LuSbO4 [P2_12_12] | SevenNet-0+D3(BJ) (machine-learned potential) (remark: without LO-TO splitting) | highest Γ-point phonon frequency: 716 cm^-1
Hf2ZrTiO8 [P-42m], +2.4% biaxial strain in the (001) plane, other dimensions held | PW91 (remark: doubtful) | effective mass of electrons: 2.72 m₀
ZrWTe8 [P422] | DFT-PBEsol | DOS within ~0.2 eV of E_F: 0.280 states/eV per atom
delafossite ScCuO2 [R-3m], at 4.5 GPa | rigid-ion Morse (force field) | volume per atom: 12.3 A^3/atom; vs measured: ScCuO2 (R-3m) at ambient pressure: volume = 12.75 Å³/atom (diffraction)
Ni | DFT-PBEsol | net magnetization: 0.66 μ_B/atom; vs measured: saturation moment per atom = 0.606 μB (at absolute zero)
WTi3O8 [C222], biaxially strained by +3% in the (010) plane | DFT-PBEsol (remark: doubtful: the average over energy may be far from the value at the Fermi level itself, and can even change the other way) | DOS within ~0.4 eV of E_F: 0.493 states/eV per atom | spin polarization near the Fermi level: 17.42 %
TiIrCo2 [P4/mmm], biaxially strained by -1% in the (110) plane | DFT-r2SCAN | strain along the (110) plane normal: 0.647 %
Zn2SSe [P3m1], biaxially strained by +3% in the (0001) plane, cell otherwise fixed | DFT-PBEsol | frequency of the lowest Γ-point optical mode (negative values denote imaginary frequencies): 65.32 cm^-1 | direction-averaged optical dielectric constant: 6.705
CoAl [R-3m] | DFT-r2SCAN | DOS within ~0.2 eV of E_F: 0.771 states/eV per atom | average band velocity magnitude at E_F: 3.362 10⁵ m/s | spin polarization near the Fermi level: -55.42 % | highest spin moment of any atom: 1.264 μ_B
BaP2 [P6/mmm] | DFT (LDA) (remark: doubtful) | average band velocity magnitude at E_F: 5.015 10⁵ m/s
Si2GeO6 [C222], ε_[100] = +1.6%, uniaxial | HSE06@PBE | calculated lowest direct bandgap: 6.641 eV
Ti2WVO8 [Cmmm] | DFT-r2SCAN (remark: not the ground state) | theoretical density: 5.952 g/cm^3 | average nearest-neighbor distance ⟨d_NN⟩: 1.930 Å | lattice parameter a: 6.523 Å | length of lattice vector b: 6.603 Å | c lattice constant: 5.939 Å | mean distance d_avg of the 6 nearest atoms from the Ti site: 1.972 Å
SrRuO3 [C2/m] | MACE-MPA-0 (machine-learned potential) | G_VRH: 16.46 GPa | Hill-averaged Young's modulus: 47.12 GPa | ν_VRH: 0.431 | aggregate compressional wave velocity V_P: 4.797 km s⁻¹ | speed of sound (shear waves, polycrystal): 1.665 km s⁻¹ | θ_D from elastic constants: 238.2 K; vs measured: SrRuO3 (Pnma): shear modulus = 60.1 GPa (sound velocities), Young's modulus = 161 GPa (sound velocities), Poisson's ratio = 0.343 (polycrystal, 97% dense, ultrasonic pulse-echo), longitudinal speed of sound = 6.312 km/s (polycrystal, 295 K, experimental column of Table IV), transverse speed of sound = 3.083 km/s (polycrystal, 295 K, experimental column of Table IV); SrRuO3 (orthorhombic distorted perovskite, Pnma): Debye temperature = 368 K (ceramic, calorimetric, thermal relaxation calorimetry)
MgCdSTe [R3m], +1% biaxial strain in the (11-20) plane | DFT-PBE | calculated E_gap: 0.66 eV
CaAl2C2 [P2/m] | MACE-MPA-0 (machine-learned potential) | G_VRH: 53.92 GPa | Hill-averaged Young's modulus: 137.8 GPa | ν_VRH: 0.278 | aggregate compressional wave velocity V_P: 8.110 km s⁻¹ | speed of sound (shear waves, polycrystal): 4.496 km s⁻¹ | θ_D from elastic constants: 608.7 K
Si7Ge4Sn3 [Cm] | GFN1-xTB (tight binding) | frequency of the lowest Γ-point optical mode (negative values denote imaginary frequencies): 37.00 cm^-1